DFT results

Formula & Symmetry & System & observed & Method & Remark & Result \\
\hline
Al$_2$BInN$_4$ & P3m1, #156 & - & - & PBEsol & doubtful & ε$_s$ 23.9 \\
Nb$_3$P$_4$ (niobium phosphide) & Immm, #71 & - & - & PET-MAD-S 1.6 (machine-learned potential) & doubtful: it relaxed to a cell whose proportions differ from the given one's by over 8% & E$_{form}$ -0.31 eV/atom \\
intermetallic HfCo$_5$ & F$\bar{4}$3m, #216 & - & - & LAK & - & net magnetization 1.38 μB per atom \\
ordered Sn$_{0.5}$Ge$_{0.5}$Se & Pmn2$_1$, #31 & - & - & r²SCAN+rVV10 & - & energy relative to the P21/c ordering 4.582 meV atom⁻¹ \\
C$_{12}$H$_4$I$_4$O$_2$S$_4$ & P$\bar{1}$, #2 & - & a = 7.1, b = 7.729, c = 9.751 Å (single crystal, 300 K, synchrotron single-crystal X-ray diffraction, on the paper's own axes) & r²SCAN+rVV10 & - & a-axis length 6.864 Å; cell parameter along the b axis 7.450 Å; lattice constant c 9.740 Å; D$_{calc}$ 3.141 g/cm^3; average nearest-neighbor distance ⟨d$_{NN}$⟩ 1.426 Å; shortest H–X distance (X in the first shell) 1.081 Å \\
intermetallic Mg$_2$Pt$_9$Pd & P4/mmm, #123 & - & - & PBEsol & - & mean atomic volume 14.9 Å³/atom \\
intermetallic MgGa$_6$Al & P4/mmm, #123 & at 10 GPa & - & OFR2 & - & density of states within about 0.2 eV of the Fermi energy 0.343 states/eV per atom \\
intermetallic Ta$_3$Rh$_3$Cu$_4$ & P3m1, #156 & - & - & MACE-MPA-0 (machine-learned potential) & - & bulk modulus B 161 GPa \\
BrCl$_6$CsCuK & P4/nmm, #129 & - & - & r²SCAN-L & doubtful: it includes the strain energy of another functional's geometry & energy relative to the I$\bar{4}$m2 ordering -0.731 meV atom⁻¹ \\
ordered Sr$_{0.25}$Ca$_{0.75}$Cu & P3m1, #156 & -1% uniaxial strain along [1-100] & - & HSEsol & - & computed E$_g$ 0.00 eV \\
intermetallic PtPd$_5$ & C2/m, #12 & - & - & r²SCAN-L & - & density of states within about 0.2 eV of the Fermi energy 2.160 states/eV per atom \\
orthorhombic MgSiN2 & Pna21 & - & - & mBJ & - & m$_e$* 0.39 mₑ \\